Calculated properties

When Ni<sub>3</sub>PtCo<sub>3</sub>Fe (#25) is calculated with MACE-MPA-0 (machine-learned potential), the shear modulus (Hill average) is 94.02 GPa, the Young's modulus (Hill average) is 243.4 GPa and the Poisson's ratio (Hill average) is 0.294.

When Cu<sub>3</sub>Ni<sub>2</sub> (#139) is calculated with SevenNet-l3i5 (machine-learned potential), the volume is 11.3 Å³/atom.

When a neutral Cr interstitial in AuCrV2O7 (C2) (33-atom cell) is calculated with DFT-LDA, the calculated gap between filled and empty levels is 0.000 eV.

When NaAgH2F4 (C2/m) is calculated with DFT-LDA, the calculated band gap is 2.19 eV.

When V<sub>N</sub><sup>0</sup> (next to 5 Nb and 1 Zr) in Nb<sub>3</sub>Ta<sub>2</sub>ZrN<sub>6</sub> (#8) (36-atom supercell) is calculated with GGA-PBEsol, the mean outward shift of the defect site's first shell of neighbours is 0.002 Å and the largest shift of a host atom is 0.050 Å.

We ran GGA-PBE on Na2TaNbO6 (C2) and found that its volume is 14.0 Å³/atom.

When Sb substituting for Se (site 4 of 4) in Td-WSe2 (Pmn21) (12.5% Sb) is calculated with DFT-LDA, the calculated gap between filled and empty levels is 0.000 eV.

We ran GGA-PBE on Sn<sub>In</sub> in Al<sub>3</sub>GaInAs<sub>5</sub> (#160) (1/4 substitution) and found that its lattice constant a is 4.124 Å, its lattice constant c is 50.65 Å, its mean distance from the doped site to its 4 nearest neighbours is 2.661 Å and its change in volume per atom is 0.728 %.

We ran r2SCAN meta-GGA on the (010) facet of RuCoNa<sub>2</sub>O<sub>4</sub> (#12) (7.6 Å thin film) and found that its work function is 3.32 eV.

When Ti<sub>i</sub><sup>0</sup> in TiAs (titanium arsenide) (#194) (32-atom supercell, Ti-rich conditions) is calculated with revTPSS (remark: doubtful: it includes the strain energy of another functional's geometry), the formation energy is 1.54 eV.

When 2H-MoTe2 (P63/mmc) is calculated with r2SCAN meta-GGA, the calculated smallest direct gap is 1.104 eV. In experiments on it, the smallest direct gap is 1.06 eV (spectroscopic ellipsometry).

We ran GGA-PBE on the (010) facet of InSc<sub>3</sub>N<sub>4</sub> (#12) (8.0 Å thin film) and found that its electron affinity is 3.31 eV.

When the (010) surface of FeNiB2 (P21/m) (4.5 Å film) is calculated with GGA-PBEsol (remark: doubtful), the density of states within about 0.2 eV of the Fermi level is 0.663 states/eV per atom.

We ran LAK on In<sub>Sn</sub> in SnGeTe<sub>2</sub> (#8) (1/9 substitution) and found that its calculated gap between filled and empty levels is 0.000 eV.

We ran r2SCAN+rVV10 on Cs2NaTaS4 (Fddd) and found that its calculated band gap is 3.13 eV.

When TiTaSi2 (Immm) (under +1% of biaxial strain in the (010) plane (on the ordered crystal's own axes)) is calculated with GGA-PBE, the lattice constant a is 3.607 Å, the lattice constant b is 4.514 Å and the lattice constant c is 7.595 Å.

When the (010) facet of SnGe<sub>2</sub>SeTe<sub>2</sub> (#156) (4.2 Å thin film) is calculated with vdW-DF, the ionization potential is 4.76 eV.

When wurtzite InN (P63mc) is calculated with GGA-PBE, the lattice constant a is 3.583 Å, the lattice constant c is 5.791 Å, the density is 6.646 g/cm³, the mean distance to the nearest neighbour is 2.184 Å and the shortest distance between two atoms is 2.184 Å. Experiment gives it a = 3.53, c = 5.69 Å and a density of 6.88 g/cm³.

We ran r2SCAN meta-GGA on V<sub>Zn</sub><sup>0</sup> (site 1 of 4) in Zn<sub>4</sub>Si<sub>3</sub>GeN<sub>8</sub> (#1) (32-atom supercell) and found that its calculated widest gap near the Fermi level is 2.738 eV and its calculated gap between filled and empty levels is 0.052 eV.

When an isolated sheet of Cd<sub>2</sub>AsPSe<sub>6</sub> is calculated with GGA-PBEsol (remark: doubtful), the electron affinity is 4.61 eV.

When the (110) facet of NiMnCoFe (#99) (4.1 Å thin film) is calculated with GGA-PBE, the density of states within about 0.2 eV of the Fermi level is 0.681 states/eV per atom, the spin polarisation near the Fermi level is -35.37 % and the largest spin moment on one atom is 3.509 μB.

When a neutral Si vacancy (site 3 of 5) in Si5C4Ge (Cm) (30-atom cell) is calculated with r2SCAN meta-GGA, the mean outward shift of the defect site's first shell of neighbours is 0.280 Å and the largest shift of a host atom is 0.371 Å.

We ran GGA-PBE on Pb substituting for Na (site 1 of 4) in Na6Cl5Br (P2/m) (1 in 12) and found that its calculated widest gap near the Fermi level is 3.532 eV and its calculated gap between filled and empty levels is 0.651 eV.

When Zr<sub>Ti</sub> (site 3 of 3) in CuTi (#38) (Zr doping level: 5.56%) is calculated with GGA-PBE, the lattice constant a is 4.481 Å, the lattice constant b is 2.763 Å, the lattice constant c is 14.34 Å, the mean distance from the doped site to its 12 nearest neighbours is 2.837 Å and the change in volume per atom is 1.224 %.